Computed values

DFT (r2SCAN) gives ordered W0.375Mo0.625N (P-6m2, no. 187) (+0.75% axial strain in the [0001] direction) an average volume per atom of 10.1 Å3/atom. PBE+D3(BJ) gives ordered MoS0.5SeTe0.5 (Cm, no. 8) (at 2 GPa) an average volume per atom of 19.4 Å3/atom. DFT (PBEsol) gives Ta4CN (P31m, no. 157) (-1% equibiaxial strain in (0001)) an average volume per atom of 13.1 Å3/atom. DFT (PBE) predicts that CdSnO2 (R3m) has an average volume per atom of 17.2 Å3/atom. MACE-MPA-0 (machine-learned potential) gives FeNiO2 (C2/m) (-1% biaxial strain in the (100) plane) an average volume per atom of 10.1 Å3/atom. PET-MAD-S 1.6 (machine-learned potential) predicts that In4NPAs2 (P-42m, no. 111) has an average volume per atom of 24.0 Å3/atom. DFT (PBEsol) gives B6P (R-3m) (+1% biaxial strain in the (10-10) plane) an average volume per atom of 8.8 Å3/atom. MACE-MPA-0 (machine-learned potential) predicts that monoclinic Bi2O3 has an average volume per atom of 17.2 Å3/atom. Experimentally, it has a volume of 16.51 Å³/atom (diffraction). DFT (r2SCAN) gives rock-salt AlAs an average volume per atom of 18.2 Å3/atom. When AlAs (F-43m) is measured, the volume is 22.67 Å³/atom (diffraction). MEAM (force field) gives hcp Rh (P63/mmc) (+2.4% uniaxial strain along [11-20]) an average volume per atom of 13.9 Å3/atom. In experiments on unstrained Rh (Fm-3m), the volume is 13.75 Å³/atom (diffraction). GFN1-xTB (tight binding) predicts that SiGe (P63/mmc) has an average volume per atom of 18.6 Å3/atom. DFT (PBE) predicts that BeZn3S4 (P3m1) has an average volume per atom of 18.8 Å3/atom.